Volume: calculated and measured

ThAs2 (P4/nmm)
- calculated, PBEsol: 23.3 Å³/atom
- calculated, LDA: 22.88 Å³/atom
- calculated, PBE: 24.23 Å³/atom
- lab: 23.86 Å³/atom (diffraction)

sodalite-type Sr4Al6WO16 (I-43m)
- calculated, r2SCAN: 16.04 Å³/atom
- lab: 15.48 Å³/atom (diffraction)

Cs3Bi2Br9 (P-3m1)
- calculated, r2SCAN: 39.7 Å³/atom
- calculated, HSE06: 41.15 Å³/atom
- calculated, PBE0: 41.18 Å³/atom
- lab: 38.79 Å³/atom (diffraction)

alpha-AgCuPO4
- calculated, r2SCAN+rVV10: 11.4 Å³/atom
- calculated, r2SCAN: 11.7 Å³/atom
- lab: 11.65 Å³/atom (293 K, diffraction)

HoCr2Si2 (I4/mmm)
- calculated, r2SCAN: 16.72 Å³/atom
- lab: 16.07 Å³/atom (diffraction)

Sc2VIr5B2 (P4/mbm)
- calculated, PBE: 13.62 Å³/atom
- calculated, r2SCAN: 13.45 Å³/atom
- lab: 13.45 Å³/atom (diffraction)

C10H7N3 (P-1)
- calculated, PET-MAD-S 1.6+D3(BJ) (machine-learned potential): 10.3 Å³/atom
- calculated, rVV10: 10.05 Å³/atom
- calculated, r2SCAN+D3(BJ): 10.05 Å³/atom
- lab: 10.56 Å³/atom (293 K, diffraction)
- lab: 10.36 Å³/atom (114 K, diffraction)

BaCuP2O7 (P-1)
- calculated, r2SCAN: 12.97 Å³/atom
- calculated, r2SCAN+U: 12.97 Å³/atom
- lab: 12.84 Å³/atom (diffraction)